Computed values

formula & symmetry & case & method & computed lowest direct band-gap energy E_dir [eV] & experiment \\
\hline
B1 calcium oxide & - & - & optB86b-vdW & 4.005 & smallest direct gap = 6.88 eV (NaCl type, single crystal, 2 K, direct gap at X point) \\
rhombohedral MgHg3SeTe3 & #160 & - & HSEsol & 0.326 & - \\
3R-copper gallium oxide & - & uniaxially strained by +0.8% along [0001] & HISS & 4.652 & unstrained CuGaO2 (Pna21): band gap = 1.47 eV (powder, diffuse reflectance absorption edge) \\
monoclinic SnZrPb2O7 & #5 & - & mTASK & 1.599 & - \\
rhombohedral strontium carbonate & #160 & - & hybrid DFT (HSE06) & 6.468 & - \\
monoclinic BaPb2V6O18 & #5 & strained +1.5% in shear between [001] and [010] & DFT (LDA) & 2.733 & - \\
trigonal KSnAs & #156 & - & hybrid DFT (HSE06) & 0.884 & - \\
trigonal In2AlP2As & #156 & - & hybrid DFT (HSE06) & 1.818 & - \\